Simulation summary

AgLi₂I₃ [Cmc2₁, orthorhombic] by HSE06 -> mean atomic volume 33.9 Å^3/atom
Ta₁₅Ag₃Li₆O₄₄ [R-3, rhombohedral] by r²SCAN -> mean atomic volume 12.0 Å^3/atom
GaLa₃O₆ [Cmc2₁, orthorhombic] by HSE06 -> mean atomic volume 15.7 Å^3/atom
KGaO₂ (potassium metagallate) [I-42d, tetragonal] by HSE06 -> mean atomic volume 15.3 Å^3/atom [experimental value: KGaO2 (Pbca): volume 15.07 Å³/atom (diffraction)]
YSi₃ [P-6m2, hexagonal] by r2SCAN+rVV10 -> mean atomic volume 19.9 Å^3/atom
Pt₄NaCs₇Br₈Cl₁₆ [Cmm2, orthorhombic] by HSEsol -> mean atomic volume 30.7 Å^3/atom
Nb₂CsAsS₂ [P-6m2, hexagonal] by r2SCAN+rVV10 -> mean atomic volume 20.6 Å^3/atom
TaW3B4 [Pmm2] by r²SCAN -> mean atomic volume 10.6 Å^3/atom
PdTlRbI₄ [P4/mmm, tetragonal] by vdW-DF-cx -> mean atomic volume 41.4 Å^3/atom
RbGeBr3 [R3m] by HSE06+D3 -> mean atomic volume 33.2 Å^3/atom [experimental value: RbGeBr3 (Pna21): volume 34.80 Å³/atom (diffraction)]
Ca2Au14In5 [R3] by r²SCAN -> mean atomic volume 20.3 Å^3/atom
PtSbPo [P213] by r²SCAN -> mean atomic volume 25.3 Å^3/atom